CSn4 in I41/amd by HSE06 hybrid DFT => calculated band gap Eg 0.0 eV
tetragonal CuGaOTe in P4/nmm, no. 129 by BEEF-vdW => electronic DOS in a window of about ±0.2 eV centered on the Fermi energy 0.516 states/eV per atom
otavite (CdCO3) in R-3c, no. 167 by PBEsol+D3(BJ) => mh* (harmonic average over directions) 1.613 m_0
Nb4Ru2NiAl9 in P4mm by r2SCAN meta-GGA => bulk elastic modulus 157 GPa
trigonal In5AlN4P2 in P3m1, no. 156, uniaxially strained by -2% along [11-20] by r2SCAN meta-GGA => mean transverse strain ε_trans 0.671 %
D022 TaPd3 in I4/mmm, no. 139, uniaxially strained by +1.6% along [100] by GGA-PBEsol => average volume per atom 15 A^3/atom [experiment: unstrained TaPd3 (I4/mmm): volume = 15.01 Å³/atom (diffraction)]
monoclinic C6H4Br2O2Se in Pc, no. 7 by PBEsol+D3(BJ) => calculated band gap Eg 3.0 eV
tetragonal intermetallic BaCdPt in P4/nmm, no. 129, biaxial ε∥ = +1.2%, (001) plane by r2SCAN meta-GGA => electronic DOS in a window of about ±0.2 eV centered on the Fermi energy 0.256 states/eV per atom, E_strained − E_unstrained 1.074 meV atom⁻¹, mean in-plane stress σ∥ (positive = tensile) 0.523 GPa
tetragonal intermetallic Cr7Pt in I4/mmm, no. 139 by r2SCAN meta-GGA (remark: doubtful) => average volume per atom 14 A^3/atom
tetragonal lutetium chromium aluminum oxide (Lu2CrAlO6) in P4/mmm, no. 123 by r2SCAN+rVV10 (remark: not the ground state) => net magnetization 0.3 μB/atom
Ti2Ru2CoCuAl2 in P-4m2, P-4m2 order with 67% unlike pairs by HSE06 hybrid DFT => electronic DOS in a window of about ±0.4 eV centered on the Fermi energy 0.244 states/eV per atom
trigonal titanium manganese telluride (TiMnTe4) in P-3m1, no. 164, +3% equibiaxial strain in (0001), other strain components zero by rev-vdW-DF2 => E_strained − E_unstrained 11.70 meV atom⁻¹, mean in-plane stress σ∥ (positive = tensile) 2.473 GPa
cubic niobium gallium oxide (Nb4GaO8) in F-43m, no. 216 by MACE-MPA-0 (machine-learned potential) => bulk elastic modulus 169 GPa
orthorhombic lead silver gold oxide (Pb4AgAuO6) in Cmcm, no. 63, under 20 GPa by M08-SO => calculated minimum direct band gap 3.658 eV
cubic vanadium gallium fluoride (VGaF3) in Pm-3m, no. 221 by r2SCAN meta-GGA => CBM effective mass 0.50 m_0
Ga2SnI6 in R3 by HSE06+D3 => a-axis length 7.468 Å, cell length c 23.95 Å, ρ 4.390 g/cc, average nearest-neighbor distance 2.634 Å
monoclinic Sr2YScCu4Zn4 in C2/m, no. 12 by GGA-PBEsol => calculated band gap Eg 0.0 eV
triclinic C16H2Br2F10N4 in P-1, no. 2, under 6 GPa by r2SCAN+D4 => mh* (harmonic average over directions) 2.056 m_0
Cd5PbS3Se3 in P3m1, on the lattice of Cd5HgS3Se3 by PBEsol+D3(BJ) => calculated minimum direct band gap 1.067 eV
HfO3 in Cmcm, +0.5% biaxial strain in the (010) plane by MS0 (remark: doubtful) => mh* (harmonic average over directions) 3.503 m_0
tetragonal sodium lanthanum hafnium oxide (NaLaHf2O6) in P4/mmm, no. 123 by MACE-MPA-0 (machine-learned potential) => arithmetic mean of the Voigt and Reuss shear moduli 79.46 GPa, isotropic Young's modulus in the Voigt–Reuss–Hill (VRH) scheme 206.8 GPa, C11 318.4 GPa, C12 79.98 GPa, C13 108.8 GPa, C33 331.5 GPa
rock-salt TaC in Fm-3m by GGA-PBEsol (remark: without LO-TO splitting) => highest phonon wavenumber at q = 0 (without LO–TO splitting) 564 cm-1
triclinic C16H4F6P2Se2 in P-1, no. 2 by vdW-DF => CBM effective mass 4.77 m_0
hexagonal intermetallic MnCo7 in P-6m2, no. 187 by MACE-MPA-0 (machine-learned potential) => arithmetic mean of the Voigt and Reuss shear moduli 82.86 GPa, isotropic Young's modulus in the Voigt–Reuss–Hill (VRH) scheme 211.5 GPa, C11 273.8 GPa, C12 117.7 GPa, C13 73.98 GPa, C33 339.1 GPa